CoAl2O4 (Fd-3m): calculated and measured properties

Lattice constant a: calculated: r²SCAN 8.089 Å; DFT-LDA 8.01 Å; GGA-PBEsol 8.084 Å; PBE+U 8.179 Å; GGA-PBE 8.166 Å | measured: 8.107 Å (spinel, normal spinel); 8.103 Å (spinel, polycrystal)
Static dielectric constant: calculated: r²SCAN+U, with HSE06's ε∞ 8.7; r²SCAN+U+rVV10, with HSE06's ε∞ 8.6; PBEsol+U 9.29 | measured: 9.34 (polycrystal, microwave dielectric measurement)